Calculations on TiWAl6 (C2/m, monoclinic) (ε_[010] = +1.5%, uniaxial) with r²SCAN yield a computed band gap of 0.00 eV.
With GW (G0W0@PBE), we obtain for BiSbS2I2 (Pmn2_1, orthorhombic) (ε_[100] = +1%, uniaxial) a computed band gap of 2.19 eV.
Calculations on NaBH8O7 (P-1, triclinic) (under biaxial strain of -2% in the (001) plane) with vdW-DF-C09 yield a computed band gap of 3.92 eV.
With PBE+D3, we obtain for Li2Sn2C3 (R3m, rhombohedral) (6 GPa) a computed band gap of 0.00 eV.
Calculations on MgZn2O3 (Cm, monoclinic) (Cm ordering, 39% unlike pairs) with r2SCAN+D4 yield a computed band gap of 1.98 eV. Experimentally, MgZn2O3 (alloy, P63mc) has a band gap of 3.99 eV (film, optical transmission).
Calculations on Al2ScInN4 (P2/m, monoclinic) (ε_[001] = +1.6%, uniaxial) with r²SCAN yield a computed band gap of 2.30 eV.
With PBEsol+D3(BJ), we obtain for MgCuBiBr (P4/mmm, tetragonal) a computed band gap of 0.00 eV.
Calculations on Pt3Zn3Al2 (R3m, rhombohedral) with RPBE yield a computed band gap of 0.00 eV.
With PBEsol, we obtain for ZnCr2O4 (I41/amd) (+2.25% biaxial strain in the (001) plane) a computed band gap of 1.18 eV.
With PBEsol, we obtain for C14 YOs2 (P63/mmc) (-1.5% biaxial strain in the (0001) plane) a computed band gap of 0.00 eV. As measured, unstrained YOs2 (P63/mmc) has a band gap of 0 eV (a metal, no gap).
Calculations on SnSi3 (P-4m2, tetragonal) with GW (G0W0@LDA) yield a computed band gap of 0.71 eV.
With PBE, we obtain for HfZrSi2O8 (I-4m2) (-2.4% uniaxial strain along [100]) a computed band gap of 4.77 eV.
Calculations on SrCd2As2 (P-3m1, trigonal) (ε_[1-100] = +3%, uniaxial) with GW (G0W0@PBE) yield a computed band gap of 0.57 eV.
With HSE06@PBE, we obtain for Ge4N4OS (Cm, monoclinic) (under biaxial strain of -3% in the (001) plane, other dimensions fixed) a computed band gap of 4.34 eV.
Calculations on Si5Ge3Sn2 (R3m, rhombohedral) (under biaxial strain of -1.5% in the (0001) plane) with PBE yield a computed band gap of 0.00 eV.
Calculations on PbSiBi2 (R3m) with PW91 yield a computed band gap of 0.00 eV.
Calculations on a two-dimensional (2D) nanosheet of Sb4S3Se3 with HSE06 yield a computed band gap of 0.94 eV.
With LDA (VWN), we obtain for wurtzite zinc monoxide (P6_3mc, hexagonal) (ε_[11-20] = -0.75%, uniaxial) a computed band gap of 0.74 eV. Measurements on unstrained ZnO (P63mc) find a band gap of 3.2 eV (bulk).
Calculations on wurtzite MgS (P63mc) (-0.8% biaxial strain in the (0001) plane) with GW (G0W0@PBE) yield a computed band gap of 5.21 eV.
With r²SCAN, we obtain for La2V2O9 (C2/m, monoclinic) (10 GPa) a computed band gap of 0.00 eV.
With PBE, we obtain for NaNdZr2O6 (Fm-3m, cubic) (20 GPa) a computed band gap of 0.00 eV.
With PBE+D3(BJ), we obtain for Zr3TaSe8 (P2/m, monoclinic) a computed band gap of 0.00 eV.
With PBEsol, we obtain for Cd2HgSSe2 (I-4m2, tetragonal) a computed band gap of 0.00 eV.
Calculations on Ga2AlN3 (P3m1, trigonal) (ε_[11-20] = -2%, uniaxial) with HSE06@PBE yield a computed band gap of 3.63 eV. When Ga2AlN3 (alloy, P63mc) is measured, the band gap is 4.09 eV (film, photoluminescence peak).